DFT results

| compound | space group | system | method | remark | result | experimental value |
|---|---|---|---|---|---|---|
| TiCoAl2 | P4/mmm | - | EAM (force field) | - | incompressibility 110 GPa | - |
| rhombohedral GeSb2Te4 | R-3m | +0.5% biaxial strain in the (10-10) plane | PET-OMAD-S (machine-learned potential) | - | total energy per atom referenced to zero strain 0.173 meV atom⁻¹; average of the two in-plane principal stresses (tension taken as positive) 0.207 GPa | - |
| Ba3RhVO7 | I4mm | - | MACE-MPA-0 (machine-learned potential) | without LO-TO splitting | highest optical phonon frequency at Γ 559 cm-1 | - |
| trigonal Mo2Ir2NiSi4 | P3m1 | - | MS2 | doubtful: it includes the strain energy of another functional's geometry | heat of formation -0.05 eV atom⁻¹ | - |
| hexagonal Pt2Si | P-62m | +2.4% uniaxial strain along [0001] | PET-OMat-S (machine-learned potential) | - | cell volume per atom 15.0 A^3/atom | unstrained Pt2Si (I4/mmm): volume = 15.49 Å³/atom (diffraction) |
| Nb2Mo2O11 | R-3m | - | DFT-LDA | - | electron effective mass m* 0.65 m₀ | - |
| HfMoN2 | P-6m2 | - | GGA-PBE | - | average DOS within approximately ±0.2 eV of the Fermi level 0.630 states/eV per atom; avg. Fermi velocity v_F 2.812 10⁵ m/s; free-carrier plasma energy averaged over all directions 3.917 eV; ω_p (basal plane) 4.132 eV; unscreened plasma frequency along c 3.450 eV; (ρλ)_avg over directions 9.439 10⁻¹⁶ Ω m² | - |
| trigonal SnSi7C8 | P3m1 | -1.5% uniaxial strain along [11-20] | GFN1-xTB (tight binding) | - | cell volume per atom 11.4 A^3/atom | - |
| cubic SnSiO4 | F-43m | - | rigid-ion Morse (force field) | - | isotropic shear modulus μ (Hill approximation) 23.36 GPa; modulus of elasticity (Hill average) 64.89 GPa; elastic stiffness coefficient c11 113.3 GPa; elastic stiffness coefficient c12 89.57 GPa; elastic stiffness coefficient c44 36.68 GPa; Poisson's ratio from the Hill-averaged bulk and shear moduli 0.389 | - |
| monoclinic ScTaSb2Cl2 | P2/m | at 4 GPa | DFT-LDA | - | calculated band gap 0.00 eV | - |
| monoclinic Si5C7 | Cm | - | r²SCAN | - | heat of formation 0.41 eV atom⁻¹ | - |
| hexagonal SrMg4Zr | P-6m2 | - | SevenNet-l3i5 (machine-learned potential) | - | heat of formation 0.07 eV atom⁻¹ | - |
| α-Ga2O3 | R-3c | - | WC | - | calculated band gap 2.70 eV | band gap = 5.1 eV (α, corundum) |
| hexagonal YMn3Hf3Ge6 | P6mm | - | PET-OMat-S (machine-learned potential) | - | incompressibility 101 GPa | - |
| TiGe2 | I4/mmm | - | PET-MAD-S 1.6 (machine-learned potential) | - | ΔE (vs. Fddd phase) 203.8 meV atom⁻¹ | - |
| orthorhombic Ti5Nb | Pmmm | +2.4% biaxial strain in the (010) plane | GGA-PBE | - | unit-cell parameter a 3.020 Å; unit-cell parameter b 3.791 Å; lattice parameter c 9.172 Å; calculated density 5.254 g/cm^3; ⟨d_NN⟩ 2.855 Å; minimum first-shell coordination distance d_min of Ti 2.825 Å | - |